PBEsol run on TiPtSi (#62), in the TiCoSi lattice finished: calculated band gap Eg = 0.00 eV
PBEsol run on TaW4C5 (P-6m2), +4.5% biaxial strain in the (0001) plane finished: calculated band gap Eg = 0.00 eV
LDA run on Ni2HgSi (#123), 4 GPa finished: calculated band gap Eg = 0.00 eV
PBE run on In2NP (#160), (0001) in-plane biaxial strain of -1% finished: calculated band gap Eg = 0.00 eV
HSEsol run on delafossite CuInO2 (R-3m) finished: calculated band gap Eg = 1.67 eV
HSE06@PBE run on ordered PbSe0.5Te0.5 (#99), uniaxial strain ε = +1% along [001] finished: calculated band gap Eg = 0.81 eV [measured: unstrained PbSe0.5Te0.5 (alloy, Fm-3m): band gap 0.3 eV (300 K, optical gap)]
LDA run on ordered Ge0.25Sn0.75S (#8), 2 GPa finished: calculated band gap Eg = 0.19 eV [measured: Ge0.25Sn0.75S (Pnma): band gap 1.27 eV (nanostructure, diffuse reflectance)]
vdW-DF-C09 run on RuFeO3 (R3m) finished: calculated band gap Eg = 0.00 eV
HSE06 run on InAlO3 (#167) finished: calculated band gap Eg = 3.74 eV
HSE06@PBE run on Al2BN3, 2D sheet, under an in-plane biaxial strain of -1% finished: calculated band gap Eg = 4.43 eV
HSE06 run on InAlAsSb (#25), (001) in-plane biaxial strain of -1% finished: calculated band gap Eg = 0.59 eV
HSE06@PBE run on ordered SnS0.75Se1.25 (#8), (010) in-plane biaxial strain of -3% finished: calculated band gap Eg = 0.92 eV
r2SCAN run on NaCl-type ErS (remark: not the ground state) finished: calculated band gap Eg = 0.00 eV
optB88-vdW run on AgCrSeTe (R3m), +3% biaxial strain in the (0001) plane finished: calculated band gap Eg = 0.00 eV
GW (G₀W₀@PBE) run on hexagonal GaP, (0001) in-plane biaxial strain of -0.75% finished: calculated band gap Eg = 2.09 eV [measured: GaP (P63mc): band gap 2.19 eV (nanostructure, film, 10 K, photoluminescence excitation)]
GW (G₀W₀@PBE) run on 3C-SiC (F-43m), -0.5% biaxial strain in the (001) plane finished: calculated band gap Eg = 2.18 eV [measured: unstrained SiC (3C, F-43m): band gap 2.39 eV (298 K)]